Crystal & Space group & Case & Functional & Remark & Result & experiment \\
\hline
vacancy-ordered double perovskite cesium hexabromotellurate(IV) & - & uniaxial strain ∥ [001]: +0.75% & r²SCAN0 & - & computed lowest direct band-gap energy E_dir 3.807 eV & - \\
RbUO3Cl & P21/m & - & HSE06 & - & computed lowest direct band-gap energy E_dir 3.834 eV & - \\
triclinic IAtCl₂ & P1̄, triclinic & - & HSE06+D3(BJ) & - & computed lowest direct band-gap energy E_dir 1.251 eV; reciprocal of the direction-averaged inverse hole effective mass 0.796 m_e; modulus of rigidity (Hill average) 6.67 GPa; Young's modulus (Voigt–Reuss–Hill average) 16.95 GPa; ν_H 0.272 & - \\
triclinic C₃₀H₃₂N₂O₂ & P1̄, triclinic & at a pressure of 4 GPa & HSE06+D3(BJ) & doubtful: the cell isn't fully relaxed & computed lowest direct band-gap energy E_dir 1.479 eV & - \\
tetragonal elemental fluorine (F) & I4/m, tetragonal & at a pressure of 4 GPa & HSE06+D3(BJ) & - & computed lowest direct band-gap energy E_dir 6.009 eV & - \\
trigonal Sc₂GaF₉ & P3̄m1, trigonal & uniaxial strain ∥ [0001]: -2.4% & r2SCAN & - & computed lowest direct band-gap energy E_dir 7.242 eV & - \\
orthorhombic SrAg₂SnS₄ & I222, orthorhombic & uniaxial strain ∥ [010]: -1.6% & HSE06 & - & computed lowest direct band-gap energy E_dir 2.015 eV & - \\
K2ScTlCl6 & R3 & - & r2SCAN & - & computed lowest direct band-gap energy E_dir 3.951 eV & - \\
CsBaBi & P4/nmm & at 3 GPa & DD-RSH-CAM & - & computed lowest direct band-gap energy E_dir 1.511 eV & - \\
10H-zinc monosulfide & - & - & PBE0 & doubtful: the k-mesh, or the interpolation on it, may be too coarse & computed lowest direct band-gap energy E_dir 4.059 eV & ZnS (sphalerite, F-43m): band gap 3.7 eV (0 K) \\
tetragonal MgCu₂SnS₄ & P4̄2m, tetragonal & - & GW (G0W0 from r²SCAN) & - & computed lowest direct band-gap energy E_dir 0.966 eV & MgCu2SnS4 (I-42m): band gap 1.6 eV \\
monoclinic elemental nitrogen (N) & P2₁, monoclinic & at a pressure of 4 GPa & B1WC & - & computed lowest direct band-gap energy E_dir 8.279 eV & N2 (Pa-3): optical gap 8.5 eV (film, 6 K, VUV absorption) \\
monoclinic Na₂CaHfTe₄ & P2/m, monoclinic & +1% (010) biaxial strain & PBEsol & doubtful: the gap is so narrow that the bands may be crossed or inverted & computed lowest direct band-gap energy E_dir 0.113 eV & - \\
monoclinic InGaAl₄As₄P₂ & Cm, monoclinic & - & r2SCAN & - & computed lowest direct band-gap energy E_dir 1.609 eV & - \\
SbNO2Cl6 & Cmmm & - & rev-vdW-DF2 & - & computed lowest direct band-gap energy E_dir 0.422 eV & - \\
trigonal Sr₃CdSb₂O₉ & P3̄m1, trigonal & - & HSE06 & - & computed lowest direct band-gap energy E_dir 2.475 eV & - \\
tetragonal SrCaSb & I4/mmm, tetragonal & - & HSE06 & - & computed lowest direct band-gap energy E_dir 0.781 eV & - \\
cubic Cs₂NaCoC₆N₆ & Fm3̄m, cubic & +1.2% (001) biaxial strain & DD-r²SCANH & - & computed lowest direct band-gap energy E_dir 9.955 eV & - \\
tetragonal InGa₂Al₂P₅ & I4̄m2, tetragonal & - & HSE06 & - & computed lowest direct band-gap energy E_dir 2.082 eV & - \\
orthorhombic Pb₃HgSe₂Te₂ & Amm2, orthorhombic & - & sX-LDA & - & computed lowest direct band-gap energy E_dir 0.529 eV; median of the optical transition energies 2.663 eV & - \\
monoclinic C₄H₆N₆S₃ & C2/c, monoclinic & - & HSE06+D3 & - & computed lowest direct band-gap energy E_dir 2.939 eV & - \\
18R-stannic selenide & - & - & SCAN+rVV10 & - & computed lowest direct band-gap energy E_dir 1.109 eV & SnSe2 (CdI2 type, P-3m1): smallest direct gap 1.62 eV (single crystal, 300 K, forbidden direct transitions, optical absorption edge) \\
tetragonal LiCdBN₂ & I4̄m2, tetragonal & - & r²SCAN+rVV10 & - & computed lowest direct band-gap energy E_dir 2.692 eV & - \\
tetragonal BeGa₂Te₄ & I4̄, tetragonal & - & HSE06 & - & computed lowest direct band-gap energy E_dir 1.895 eV; reciprocal of the direction-averaged inverse hole effective mass 0.272 m_e & - \\